Computed values

With RPBE, we obtain for monoclinic Hf3GeSi2N8 [Pm] an electron band mass of 0.43 mₑ. Calculations on tetragonal ordered CdS0.5Se0.5 [P4/nmm] with rev-vdW-DF2 yield a formation energy per atom of -0.55 eV per atom. Calculations on monoclinic ordered Sn0.125Si0.875 [Pm] (+1.5% biaxial strain in (100), no Poisson relaxation) with HSE03 yield a calculated bandgap energy of 0.40 eV. Calculations on MnP-type NiSi (+1.2% uniaxial deformation along [001]) with CHGNet 0.3.0 (machine-learned potential) (remark: doubtful: it relaxed to a cell whose proportions differ from the given one's by over 8%) yield a mean atomic volume of 12.2 Å³ per atom. Measurements on unstrained NiSi (Pnma) find a volume of 12.15 Å³/atom (diffraction). With PBE, we obtain for monoclinic HgSiO3 [C2/m] (under an applied pressure of 6 GPa) a mean atomic volume of 11.5 Å³ per atom. Calculations on Sn2Si3 [Cm] (-2% biaxial strain in the (001) plane) with PBE yield a mean atomic volume of 25.8 Å³ per atom. Calculations on ZnO [F-43m] (+1.8% shear strain between [001] and [110]) with PBE yield a hole eff. mass (directional harmonic avg.) of 0.390 mₑ. Experiment gives unstrained ZnO (wurtzite, P63mc) a hole mass of 0.59 m_e (single value). With MACE-MPA-0 (machine-learned potential), we obtain for orthorhombic NiCuMnFe [Pmmm] (remark: not the ground state; without LO-TO splitting) a highest optical phonon frequency at Γ of 271 cm-1.